First-principles data

Formula; Space group; Case; Method; Result; observed
rhombohedral TiNb2Mo4Al; R-3m; -; r2SCAN; "lattice constant a 4.505 Å; lattice constant c 21.96 Å"; -
johachidolite (CaAlB3O7); -; -; HSE06; "lattice constant a 7.960 Å; lattice constant b 11.69 Å; lattice constant c 4.369 Å"; a = 7.967, b = 11.723, c = 4.372 Å (diffraction, on the paper's own axes)
orthorhombic Zr2PdSi2; Immm; -; r2SCAN; "lattice constant a 3.809 Å; lattice constant b 5.405 Å; lattice constant c 8.249 Å; density 6.747 g/cm³; mean distance to the nearest neighbour 2.557 Å; shortest distance between two atoms 2.372 Å"; -
rhombohedral Ti2Co3Sn2; R3m; point defect Pd_Co (site 3 of 3), 1 in every 12 substituted; PBEsol; "lattice constant a 4.218 Å; lattice constant c 20.43 Å; mean distance from the doped site to its 14 nearest neighbours 2.786 Å; change in volume per atom 1.562 %"; -
tetragonal In5Ga2N7; I-4m2; point defect As_N (site 1 of 4), dopant: As, 7.14%; r2SCAN; "lattice constant a 3.482 Å; lattice constant c 34.56 Å; mean distance from the doped site to its 4 nearest neighbours 2.471 Å; change in volume per atom 4.701 %"; -
triclinic CsGeTaS5; P-1; -; HSE06; "lattice constant a 7.071 Å; lattice constant b 7.940 Å; lattice constant c 9.555 Å; density 3.922 g/cm³; mean distance to the nearest neighbour 2.417 Å; shortest distance between two atoms 2.189 Å"; a = 7.012, b = 7.202, c = 9.267 Å (cell quoted from ICSD entry 417875, on the paper's own axes), density 4.363 g/cm³ (triclinic, calculated from X-ray cell)
Ni2B; I4/mcm; Be substituting for Ni, 1 in 16; r2SCAN; "lattice constant a 4.927 Å; lattice constant c 4.175 Å; mean distance from the doped site to its 15 nearest neighbours 2.423 Å; change in volume per atom -0.987 %"; -
triclinic W3CrB4; P1; point defect Ga_B (site 4 of 4), 1 in every 16 substituted; r2SCAN; "lattice constant a 3.093 Å; lattice constant b 3.125 Å; lattice constant c 8.687 Å; mean distance from the doped site to its 2 nearest neighbours 2.086 Å; change in volume per atom 2.971 %"; -
tetragonal LiAgMoO4; I-4; -; HSE06; "lattice constant a 5.166 Å; lattice constant c 8.492 Å; density 4.026 g/cm³; mean distance to the nearest neighbour 1.878 Å; shortest distance between two atoms 1.759 Å"; -
orthorhombic Ni5Ge; Cmmm; -; PBEsol; "lattice constant a 3.547 Å; lattice constant b 10.36 Å; lattice constant c 3.508 Å; density 9.432 g/cm³; mean distance to the nearest neighbour 2.455 Å; shortest distance between two atoms 2.449 Å"; -
tetragonal Y5Zn2Bi; I4/mcm; point defect Zr_Y (14-fold site), 1 in every 20 substituted; r2SCAN; "lattice constant a 8.129 Å; lattice constant c 12.84 Å; mean distance from the doped site to its 14 nearest neighbours 3.354 Å; change in volume per atom -1.170 %"; -
monoclinic Pt3S4Te2; C2/m; -; r²SCAN+D3(BJ); "lattice constant a 6.364 Å; lattice constant b 11.07 Å; lattice constant c 5.661 Å"; -
orthorhombic Ba2CuO3; Immm; -; r2SCAN; "lattice constant a 3.801 Å; lattice constant b 4.118 Å; lattice constant c 13.05 Å"; -
delafossite CuAlO2; R-3m; -; HSE06; "lattice constant a 2.855 Å; lattice constant c 16.93 Å; density 5.108 g/cm³; mean distance to the nearest neighbour 1.873 Å; shortest distance between two atoms 1.861 Å"; a = 2.863, c = 16.979 Å (diffraction), density 5.104 g/cm³ (rhombohedral, X-ray)
eta-carbide-type Ti4Cu2O; -; point defect Sn_Ti (16-fold site), 1 in every 16 substituted; PBEsol; "lattice constant a 11.38 Å; mean distance from the doped site to its 2 nearest neighbours 2.519 Å; change in volume per atom 2.028 %"; -
trigonal LaAgCdP2; P3m1; -; r2SCAN; "lattice constant a 4.306 Å; lattice constant c 7.018 Å"; -
orthorhombic Ag2HgGeS2Se2; Fmm2; point defect Bi_Se, 1 in every 8 substituted; r2SCAN; "lattice constant a 7.891 Å; lattice constant b 8.441 Å; lattice constant c 11.98 Å; mean distance from the doped site to its 4 nearest neighbours 2.834 Å; change in volume per atom 0.447 %"; -
monoclinic TiSi2; C2/c; point defect Mn_Ti, 1 in every 10 substituted; r2SCAN; "lattice constant a 3.524 Å; lattice constant b 13.45 Å; lattice constant c 3.565 Å; mean distance from the doped site to its 10 nearest neighbours 2.624 Å; change in volume per atom -0.570 %"; -
Rb₂ZnPo₂; Ibam; B substitutional on Zn, 1 in 6; r2SCAN; "lattice constant a 7.691 Å; lattice constant b 14.91 Å; lattice constant c 7.230 Å; mean distance from the doped site to its 4 nearest neighbours 2.606 Å; change in volume per atom -1.137 %"; -
In5P2Sb3; -; (010) film, about 9 Å thick (on the ordered crystal's own axes); PBEsol; "lattice constant a 3.928 Å; lattice constant b 21.63 Å; mean distance to the nearest neighbour 2.793 Å; height between the outermost atoms 5.978 Å"; -
tetragonal HfTi2Ga2; P4/mbm; -; r2SCAN; "lattice constant a 7.252 Å; lattice constant c 3.248 Å"; -
RuSi4P4; P1; Pb substituting for Si (site 2 of 4), 1 in 16; r2SCAN; "lattice constant a 4.973 Å; lattice constant b 5.712 Å; lattice constant c 6.215 Å; mean distance from the doped site to its 4 nearest neighbours 2.567 Å; change in volume per atom 2.385 %"; -
hexagonal Hf3Zr3FeBi2; P-62m; -; r2SCAN; "lattice constant a 7.863 Å; lattice constant c 3.650 Å"; -
Ta5MoN6; P31m; P substituting for N (next to 5 Ta), 1 in 18; r2SCAN; "lattice constant a 5.254 Å; lattice constant c 5.832 Å; mean distance from the doped site to its 5 nearest neighbours 2.332 Å; change in volume per atom 3.019 %"; -